Calculated properties

Compound; Symmetry; Method; Volume [Å³ per atom]; experiment
InMgRh2; R-3m; r²SCAN+rVV10; 15.4; -
Br6Cu2Te; R-3; DFT (LDA); 26.4; -
Ga2Se2Te; I4_1md; hybrid DFT (HSE06); 29.5; volume = 28.26 Å³/atom (diffraction)
MgCu4S3Te2; R3m; HSEsol; 20.5; -